DFT results

Compound	Space group	Method	Volume per atom [Å3/atom]	expt.
Ba7Ag2Au2	Imm2	DFT-r2SCAN	42.2	-
Ba3H5Cl	Cmcm	DFT-r2SCAN	21.0	-
MgMn3I8	R-3m	r2SCAN+U+rVV10	34.1	-
Ag2ScSn3Te6	C2/m	r2SCAN+rVV10	28.5	-
La2MgPd3Sn4	P-4m2	DFT-r2SCAN	23.4	-
BaSn2O3	Imma	DFT-r2SCAN	21.5	-
Ba5Ni	Cm	DFT-r2SCAN	53.0	-
Ti3GeO	Cmcm	DFT-r2SCAN	13.3	-
Cs2GeS4	C2/m	r2SCAN+rVV10	31.7	volume = 32.09 Å³/atom (293 K, diffraction)
ScPtSi2	Pnma	DFT-r2SCAN	17.0	-
C24H22Cu2I2N4	P-1	r2SCAN+rVV10	10.3	-
Eu3Cu8Sn4	P63mc	DFT-r2SCAN	18.9	volume = 19.27 Å³/atom (293 K, diffraction)
TlBaMnBr5	C2/c	r2SCAN+U+rVV10	38.4	-
La2CuSi	P21/m	DFT-r2SCAN	25.8	-
LaMg2Ga	Cmcm	DFT-r2SCAN	24.6	-
Cs2VBr5Cl	Fmm2	r2SCAN+U+rVV10	32.3	-